According to GGA-PBEsol, LaZn2Al2 (P4/mmm) (remark: without LO-TO splitting) has a top zone-centre optical mode of 304 cm-1.
According to PET-MAD-S 1.6 (machine-learned potential), RbClF (I4/mmm) (remark: without LO-TO splitting) has a top zone-centre optical mode of 439 cm-1.
At the HSE level, Sc2NiAl (P4/mmm) (in the unit cell of Sc2NiIn) (remark: without LO-TO splitting) shows a top zone-centre optical mode of 228 cm-1.
At the PET-OMat-S (machine-learned potential) level, Ti2FeH2 (I4/mmm) (remark: without LO-TO splitting) shows a top zone-centre optical mode of 1292 cm-1.
According to LDA, AuGaO2 (P63/mmc) (remark: without LO-TO splitting) has a top zone-centre optical mode of 724 cm-1.
At the HSE level, Nb6MoZn (I4/mmm) (remark: without LO-TO splitting) shows a top zone-centre optical mode of 230 cm-1.
At the HSE level, AgNi (Pm-3m) (remark: without LO-TO splitting) shows a top zone-centre optical mode of 217 cm-1.
According to PET-OMAD-S (machine-learned potential), Ta3Pd (Pm-3n) (remark: without LO-TO splitting) has a top zone-centre optical mode of 241 cm-1.
At the vdW-DF2 level, CsLiSO4 (F-43m) (remark: without LO-TO splitting) shows a top zone-centre optical mode of 994 cm-1.
At the LDA level, InBi2O4Br (P4/mmm) (remark: without LO-TO splitting) shows a top zone-centre optical mode of 549 cm-1.
At the B3LYP level, Mg3BeSTe3 (R3m) (remark: without LO-TO splitting) shows a top zone-centre optical mode of 391 cm-1.
At the MACE-MPA-0 (machine-learned potential) level, In4Al3PAs6 (R3m) (remark: without LO-TO splitting) shows a top zone-centre optical mode of 350 cm-1.
According to HSE, Ba2SeH2 (I4/mmm) (remark: without LO-TO splitting) has a top zone-centre optical mode of 856 cm-1.
At the PET-OMat-S (machine-learned potential) level, FeGa2Te4 (P-42m) (remark: not the ground state; without LO-TO splitting) shows a top zone-centre optical mode of 207 cm-1.
At the r²SCAN level, K3TeO4Cl (P-43m) (remark: without LO-TO splitting) shows a top zone-centre optical mode of 785 cm-1.
According to LDA, KCu3Se2 (P-3m1) (remark: doubtful: it relaxed to a cell whose proportions differ from the given one's by over 8%; without LO-TO splitting) has a top zone-centre optical mode of 370 cm-1.
At the HSE06+D3(BJ) level, Hf2GeS4Se2 (Cm) (remark: without LO-TO splitting) shows a top zone-centre optical mode of 369 cm-1.
At the r²SCAN level, Na2InAlSeS3 (P1) (remark: without LO-TO splitting) shows a top zone-centre optical mode of 444 cm-1.
At the r²SCAN level, MnAu2Ga (Fm-3m) (remark: without LO-TO splitting) shows a top zone-centre optical mode of 165 cm-1.
According to HSE, ZnInF6 (R-3) (+5.4% shear strain between [0001] and [1-100]) (remark: without LO-TO splitting) has a top zone-centre optical mode of 558 cm-1.
According to GGA-PBEsol, SrLaPt2Ga2 (P-3m1) (remark: without LO-TO splitting) has a top zone-centre optical mode of 198 cm-1.
At the LDA+U level, NaBiTi2O6 (P4mm) (remark: doubtful: it relaxed to a cell whose proportions differ from the given one's by over 8%; without LO-TO splitting) shows a top zone-centre optical mode of 813 cm-1.
According to HSE, RbK2TlCl4 (P2/m) (remark: without LO-TO splitting) has a top zone-centre optical mode of 145 cm-1.
At the r²SCAN level, fergusonite LaNbO4 (C2/c) (under biaxial strain of -1.2% in the (001) plane) (remark: without LO-TO splitting) shows a top zone-centre optical mode of 802 cm-1. In experiments on unstrained LaNbO4 (monoclinic fergusonite, C2/c), the highest zone-centre phonon is 803.4 cm⁻¹ (powder, 300 K, Raman spectroscopy).
At the HSE level, Sr2RuAlO6 (Fm-3m) (under biaxial strain of +0.5% in the (001) plane) (remark: not the ground state; without LO-TO splitting) shows a top zone-centre optical mode of 834 cm-1.
At the LDA level, SnGe2O6 (P-31m) (remark: without LO-TO splitting) shows a top zone-centre optical mode of 729 cm-1.
According to r²SCAN, PdIn (Pm-3m) (+0.8% [110] uniaxial strain) (remark: without LO-TO splitting) has a top zone-centre optical mode of 143 cm-1.
At the GGA-PBEsol level, BaAs2InS4 (I222) (remark: without LO-TO splitting) shows a top zone-centre optical mode of 281 cm-1.
According to GGA-PBEsol, Cu2HgTiSSe3 (Cm) (remark: without LO-TO splitting) has a top zone-centre optical mode of 393 cm-1.
According to rVV10, CdI2-type HfS2 (under an applied pressure of 8 GPa) (remark: without LO-TO splitting) has a top zone-centre optical mode of 363 cm-1. As measured, HfS2 (1T, P-3m1) at ambient pressure has a highest zone-centre phonon of 337.4 cm⁻¹ (single crystal, 300 K, Raman scattering).
According to r²SCAN, Co2Ni3Ag (P4/mmm) (remark: without LO-TO splitting) has a top zone-centre optical mode of 272 cm-1.
According to r²SCAN, Sc4SbTe4 (C2/m) (-2% [001] uniaxial strain) (remark: without LO-TO splitting) has a top zone-centre optical mode of 231 cm-1.